First-principles data

Q: What does DFT-PBEsol give for germanium on the indium site (Ge_In) in ordered In0.5GaAl0.5O3 (R3, no. 146) (1 in 4)?
A: The lattice constant a is 5.059 Å, the lattice constant c is 13.57 Å, the mean distance from the doped site to its 6 nearest neighbours is 2.071 Å and the change in volume per atom is -0.487 %.

Q: What does DFT-PBE give for InAlAsSb (Pmm2)?
A: The lattice constant a is 4.349 Å, the lattice constant b is 4.396 Å and the lattice constant c is 6.205 Å.

Task: estimate the rVV10 result for vanadium on the tungsten site in ordered W0.5Mo0.5STe (P3m1, no. 156) (1 in 4).
Answer: lattice constant a 3.416 Å, lattice constant c 13.07 Å, mean distance from the doped site to its 6 nearest neighbours 2.565 Å and change in volume per atom -0.453 %

Q: What does DFT-PBEsol give for ScInGa2O6 (R3, no. 146)?
A: The lattice constant a is 5.221 Å and the lattice constant c is 13.79 Å.

Task: estimate the DFT-PBE result for Hf2Ti3CN4 (R3m).
Answer: lattice constant a 3.117 Å and lattice constant c 37.83 Å

Q: What does DFT-r2SCAN give for AuCu3-type LuGa3?
A: The lattice constant a is 4.170 Å, the density is 8.795 g/cm³, the mean distance to the nearest neighbour is 2.949 Å and the shortest distance between two atoms is 2.949 Å.
As measured, it has a = 4.169 Å (diffraction).

Q: What does DFT-PBE give for NbIrGe (Pnma, no. 62)?
A: The lattice constant a is 6.498 Å, the lattice constant b is 3.919 Å, the lattice constant c is 7.459 Å, the density is 12.51 g/cm³, the mean distance to the nearest neighbour is 2.550 Å and the shortest distance between two atoms is 2.468 Å.
Experimentally, it has a = 6.455, b = 3.892, c = 7.411 Å (diffraction, on the paper's own axes).

Task: estimate the DFT-PBEsol result for Co substituting for Ni in Ni2B (I4/mcm) (6.25% Co).
Answer: lattice constant a 4.918 Å, lattice constant c 4.206 Å, mean distance from the doped site to its 15 nearest neighbours 2.435 Å and change in volume per atom -0.154 %

Task: estimate the DFT-PBEsol result for H substituting for N in TaNbN2 (P-6) (1 in 18).
Answer: lattice constant a 5.168 Å, lattice constant c 5.811 Å, mean distance from the doped site to its 5 nearest neighbours 2.125 Å and change in volume per atom -0.295 %

Task: estimate the DFT-r2SCAN result for nitrogen on the carbon site (N_C) in Si7C (P-1, no. 2) (1 in 4).
Answer: lattice constant a 3.729 Å, lattice constant b 6.322 Å, lattice constant c 12.04 Å, mean distance from the doped site to its 4 nearest neighbours 2.136 Å and change in volume per atom 0.769 %

Q: What does DFT-PBE give for antimony on the selenium site (Sb_Se) in a sheet of GeSe (1 in 18)?
A: The lattice constant a is 3.955 Å, the lattice constant b is 4.241 Å, the height between the outermost atoms is 3.166 Å, the mean distance from the doped site to its 3 nearest neighbours is 2.798 Å and the change in area per atom is -0.920 %.

Task: estimate the rev-vdW-DF2 result for PbZnS2 (P6_3mc, no. 186).
Answer: lattice constant a 3.892 Å and lattice constant c 14.70 Å

Task: estimate the PBE+D3(BJ) result for ordered W0.25Mo0.75S2 (P-6m2, no. 187).
Answer: lattice constant a 3.149 Å and lattice constant c 24.17 Å

Task: estimate the DFT-PBEsol result for cadmium on the indium site (Cd_In) in ordered Al0.25In0.25Ga0.5P (I-42m, no. 121) (1 in 4).
Answer: lattice constant a 5.525 Å, lattice constant c 11.18 Å, mean distance from the doped site to its 4 nearest neighbours 2.519 Å and change in volume per atom -0.296 %

Q: What does PBE+D3(BJ) give for indium on the lead site (In_Pb) in TiPb2S6 (P-3m1, no. 164) (1 in 8)?
A: The lattice constant a is 3.693 Å, the lattice constant c is 16.43 Å, the mean distance from the doped site to its 6 nearest neighbours is 2.611 Å and the change in volume per atom is -2.353 %.

Q: What does DFT-r2SCAN give for ZrTiN2 (R-3m)?
A: The lattice constant a is 3.132 Å, the lattice constant c is 15.28 Å, the density is 6.413 g/cm³, the mean distance to the nearest neighbour is 2.189 Å and the shortest distance between two atoms is 2.165 Å.

Q: What does rev-vdW-DF2 give for GeBi2Te4 (R-3m)?
A: The lattice constant a is 4.361 Å, the lattice constant c is 41.34 Å, the density is 7.324 g/cm³, the mean distance to the nearest neighbour is 3.048 Å and the mean spacing of the layers is 13.78 Å.
In the lab, it shows a = 4.324, c = 41.38 Å (hexagonal) and a density of 7.512 g/cm³ (trigonal, X-ray density).

Task: estimate the DFT-PBE result for a sheet of Sc2Te3.
Answer: lattice constant a 4.152 Å, mean distance to the nearest neighbour 2.891 Å, height between the outermost atoms 6.900 Å and mean distance from Sc to its 6 nearest neighbours 2.957 Å

Task: estimate the DFT-PBEsol result for vanadium on the scandium site in NiAs-type ScTe (under +1% of biaxial strain in the (0001) plane, 1 in 18).
Answer: lattice constant a 4.083 Å, lattice constant c 6.812 Å, mean distance from the doped site to its 6 nearest neighbours 2.829 Å and change in volume per atom -0.757 %

Task: estimate the DFT-PBEsol result for bismuth on the tin site (Bi_Sn) in ordered Si0.5Ge0.25Sn0.25 (R3m, no. 160) (1 in 7).
Answer: lattice constant a 4.074 Å, lattice constant c 20.14 Å, mean distance from the doped site to its 4 nearest neighbours 2.684 Å and change in volume per atom 0.725 %

Q: What does DFT-PBEsol give for chlorine on the oxygen site (Cl_O) (1-fold site) in grattarolaite (Fe3PO7) (R3m, no. 160) (1 in 21) (remark: not the ground state)?
A: The lattice constant a is 8.098 Å, the lattice constant c is 7.132 Å, the mean distance from the doped site to its nearest neighbour is 2.053 Å and the change in volume per atom is 4.335 %.

Q: What does PBE+D3(BJ) give for ordered AlTe0.5Se0.5 (P-6m2, no. 187)?
A: The lattice constant a is 3.900 Å, the lattice constant c is 16.66 Å, the density is 3.943 g/cm³, the mean distance to the nearest neighbour is 2.547 Å and the mean distance from Te to its 3 nearest neighbours is 2.634 Å.

Task: estimate the rVV10 result for a substitutional oxygen impurity (O_C) in C (Fmmm, no. 69) (1 in 48).
Answer: lattice constant a 2.473 Å, lattice constant b 4.276 Å, lattice constant c 6.731 Å, mean distance from the doped site to its 3 nearest neighbours 1.491 Å and change in volume per atom -0.184 %

Q: What does DFT-r2SCAN give for ZrTaNb2N4 (P-6m2)?
A: The lattice constant a is 3.008 Å and the lattice constant c is 11.18 Å.

Task: estimate the DFT-PBEsol result for a freestanding sheet of HfPtSe2Te2.
Answer: lattice constant a 3.780 Å, lattice constant b 6.232 Å and height between the outermost atoms 3.639 Å

Q: What does r2SCAN+D3(BJ) give for Sn2S3Se (Cm)?
A: The lattice constant a is 24.95 Å, the lattice constant b is 3.704 Å, the lattice constant c is 6.403 Å and the β of the conventional cell is 104.8 °.

Q: What does r2SCAN+rVV10 give for Mo4SSe3Te4 (P3m1)?
A: The lattice constant a is 3.402 Å and the lattice constant c is 27.08 Å.

Q: What does DFT-r2SCAN give for Nb7MoN8 (Pmm2)?
A: The lattice constant a is 2.959 Å, the lattice constant b is 11.17 Å and the lattice constant c is 5.119 Å.

Task: estimate the DFT-PBE result for sinoite (Si2N2O).
Answer: lattice constant a 8.965 Å, lattice constant b 5.548 Å and lattice constant c 4.896 Å
When Si2N2O (Cmc21) is measured, a = 8.891, b = 5.478, c = 4.83 Å (diffraction, on the paper's own axes).

Task: estimate the DFT-PBE result for AgAl (P-3m1, no. 164).
Answer: lattice constant a 2.955 Å, lattice constant c 9.039 Å, density 6.550 g/cm³, mean distance to the nearest neighbour 2.774 Å and shortest distance between two atoms 2.774 Å

Task: estimate the PBE+D3(BJ) result for antimony on the tin site (Sb_Sn) in TiSnS3Se (P3m1, no. 156) (1 in 4).
Answer: lattice constant a 3.578 Å, lattice constant c 11.53 Å, mean distance from the doped site to its 6 nearest neighbours 2.636 Å and change in volume per atom -0.193 %

Q: What does DFT-r2SCAN give for Be substituting for B in calcite-type GaBO3 (R-3c) (1 in 8)?
A: The lattice constant a is 4.596 Å, the lattice constant c is 14.15 Å, the mean distance from the doped site to its 3 nearest neighbours is 1.517 Å and the change in volume per atom is 0.753 %.